With DFT (r2SCAN), we obtain for Cr3SnN [Pm-3m] an atomic volume of 13.9 A^3/atom.
Calculations on RbK2Cu3P2 [R-3m, #166] (+0.75% uniaxial strain along [11-20]) with DFT (r2SCAN) yield an atomic volume of 23.7 A^3/atom.
With DFT (r2SCAN), we obtain for Hg2Be3Se3Te2 [Cm, #8] an atomic volume of 23.7 A^3/atom.
Calculations on Cr6SnSi [P-3, #147] with PET-OMat-S (machine-learned potential) yield an atomic volume of 12.6 A^3/atom.
Calculations on In2Al4As5Sb [P3m1, #156] with hybrid DFT (HSE06) yield an atomic volume of 25.7 A^3/atom.
With hybrid DFT (HSE06), we obtain for Ba2FeCu3Ga10 [Cm, #8] (at 5 GPa) an atomic volume of 17.6 A^3/atom.
Calculations on CoAg3 [Pm-3m] with optB88-vdW yield an atomic volume of 16.3 A^3/atom.
Calculations on InGa6N4As3 [R3m, #160] (-1% biaxial strain in the (0001) plane) with hybrid DFT (HSE06) yield an atomic volume of 16.3 A^3/atom.
With DFT (PBEsol), we obtain for Fr2AsOF5 [I4mm, #107] (at 6 GPa) an atomic volume of 17.5 A^3/atom.
As measured, PdF3 (R-3c) has a volume of 12.78 Å³/atom (diffraction). With DFT (r2SCAN), we obtain for PdF3 [R-3c] an atomic volume of 13.1 A^3/atom.
Measurements on EuCu4P3 (P4/mmm) find a volume of 15.31 Å³/atom (293 K, diffraction). With hybrid DFT (HSE06), we obtain for EuCu4P3 [P4/mmm, #123] an atomic volume of 15.3 A^3/atom.
With DFT (PBEsol), we obtain for BaLuTe2Cl [P4/mmm, #123] an atomic volume of 33.9 A^3/atom.
Calculations on Ga2SbAs [P-6m2, #187] with SevenNet-l3i5 (machine-learned potential) yield an atomic volume of 22.5 A^3/atom.
When unstrained C (Fd-3m) is measured, the volume is 5.67 Å³/atom (293 K, diffraction). Calculations on carbon [R-3m, #166] (+1% uniaxial strain along [0001]) with r²SCAN+rVV10 yield an atomic volume of 9.0 A^3/atom.
With DFT (r2SCAN), we obtain for Na2TaBiO6 [R3, #146] an atomic volume of 12.4 A^3/atom.
With hybrid DFT (HSE06), we obtain for BeNi2Si [P4/mmm, #123] an atomic volume of 9.8 A^3/atom.